[r²SCAN with the gap of HSE06, with independent particles] AlHfNbO6 (#102), gap: HSE06, wavelength: 193, period: 100, width: 30, height: 150: film refractive index at 193 nm = 1.87, film k at 193 nm = 1.30
[r2SCAN meta-GGA] Ni3PtZn4 (#139): bulk modulus B = 177 GPa
[r²SCAN+U] Mn2FeO3 (Cmcm): highest magnetic moment on any atom = 4.10 μ_B, volume magnetization μ_0M = 0.00 T, energy gain of the FM state over the most stable alternative spin configuration = -83 meV per magnetic atom
[r²SCAN+U] (100)-oriented spinel MnRh2O4 surface: E_surf = 1.60 J m⁻²
[r2SCAN meta-GGA] BaGaAlO4 (P21): calculated density = 4.60 g/cm^3, signed distance to the hull of all other phases (positive above) = 10 meV per atom, E_coh per atom = 5.69 eV/atom
[r²SCAN+rVV10] MgCdZnAs2 (#142): calculated density = 5.12 g/cm^3, signed distance to the hull of all other phases (positive above) = 25 meV per atom, E_coh per atom = 2.56 eV/atom
[G₀W₀@r²SCAN, with spin-orbit coupling where it matters, averaged at 300 K, over all directions] Ca2Ta2O7 (Imma), start: r²SCAN, carriers: holes: average hole effective mass (G0W0) = 2.57 m_0
[DD-r²SCANH with spin-orbit coupling] La2Be2O5 (#15): minimum direct energy gap less the fundamental gap with the dielectric-dependent hybrid DD-r²SCANH = 0.03 eV
[r2SCAN meta-GGA] α-Fe2O3 (#167): highest magnetic moment on any atom = 3.70 μ_B, volume magnetization μ_0M = 0.00 T, energy gain of the FM state over the most stable alternative spin configuration = -398 meV per magnetic atom [experimental value: ordered moment = 5 μB (α, corundum, for Fe, approximate, neutron diffraction), saturation magnetisation = 0.00276 T (hematite (α), weak moment from spin canting)]
[r2SCAN meta-GGA] ordered MgCd2GeTe1.5Se2.5 (#156): electronic contribution to the dielectric constant from r2SCAN = 10.11
[r2SCAN meta-GGA] Zr5Sn3B (P63/mcm): V/N = 20.5 Å³ per atom
[r2SCAN meta-GGA] ZnBe3Te4 (#31): calculated density = 5.21 g/cm^3, signed distance to the hull of all other phases (positive above) = 13 meV per atom, E_coh per atom = 3.22 eV/atom
[r2SCAN meta-GGA] Be2AlNbO6 (R-3): bulk modulus B = 231 GPa
[r²SCAN+rVV10] ordered BeTe0.8S0.2 (#82): calculated density = 4.74 g/cm^3, signed distance to the hull of all other phases (positive above) = 39 meV per atom, E_coh per atom = 3.83 eV/atom
[HSE06+D3] SbSi3Te6 (#162): calculated min. direct gap = 1.21 eV, calculated density = 5.37 g/cm^3, signed distance to the hull of all other phases (positive above) = 16 meV per atom
[Boltzmann equation in r²SCAN] IrPTe (#61): wave-like tunneling fraction of the lattice thermal conductivity at 300 K from the Boltzmann transport equation with r2SCAN = 0.48 %, ratio of maximum to minimum directional lattice thermal conductivity at 300 K from the Boltzmann transport equation with the r2SCAN functional = 1.74, smallest eigenvalue of the κ_L tensor at 300 K (r2SCAN-BTE) = 17.05 W m-1 K-1, average frequency-normalised phonon broadening at 300 K at the r2SCAN level = 0.2 %, r2SCAN BTE lattice thermal conductivity at 300 K, averaged over x, y and z = 24.75 W m-1 K-1
[r²SCAN+U] CsK2Na3Mo6O12 (#164): calculated density = 5.50 g/cm^3, signed distance to the hull of all other phases (positive above) = 52 meV per atom
[TASK] open-framework Si (Si24) (Cmcm): calculated band gap = 1.45 eV [experimental value: band gap = 1.29 eV (powder, optical absorption edge)]
[r2SCAN meta-GGA] WCoSn (#216): calculated density = 11.92 g/cm^3, signed distance to the hull of all other phases (positive above) = 392 meV per atom, E_coh per atom = 4.93 eV/atom, N(E_F) = 1.42 per eV per atom
[r²SCAN+U] CaTi4O8 (#2): bulk modulus B = 90 GPa
[r²SCAN+U] BiGaO3 (#161): formation energy from the elements = -1.74 eV/atom
[r2SCAN meta-GGA] (10-1)-oriented NaAuO2 surface (#12): ionization potential = 5.62 eV
[r2SCAN meta-GGA] Rh6Sn5Bi (P31m): bulk modulus B = 144 GPa
[r²SCAN, from the Fermi surface] ordered CuIn1.5Al0.5 (#129): average plasma frequency = 7.36 eV
[r2SCAN meta-GGA] Mg2ZnGa4 (I4/mmm): V/N = 18.3 Å³ per atom
[r2SCAN meta-GGA] (100)-oriented AlCrP2O2N4 surface (#11): ionization potential = 5.88 eV
[r²SCAN with independent particles and r²SCANh's gap, at long wavelengths] Ti2PoO6 (#60), gap: own, wavelength: 589, thickness: 500: index of refraction n(λ → ∞) at the independent-particle level = 2.53, IPA birefringence Δn(0) in the static limit = 0.138
[perturbation theory (r²SCAN)] HfBr2 (P63/mmc), temperature: 600, bands: hse06, carriers: holes, doping: 19: ε_∞ (AMSET input) = 9.0
[r2SCAN meta-GGA] FeOsSi4 (#64): shear modulus μ = 134 GPa, Young's modulus = 331 GPa
[r2SCAN meta-GGA] AlTi4N5 (#166): bulk modulus B = 290 GPa
[r²SCAN+rVV10] (110)-oriented Sc2SnSbTe2 surface (#115): E_surf = 0.61 J m⁻²
[r²SCAN+rVV10] In3AsTe3 (#8): calculated density = 5.68 g/cm^3, signed distance to the hull of all other phases (positive above) = 9 meV per atom, E_coh per atom = 3.04 eV/atom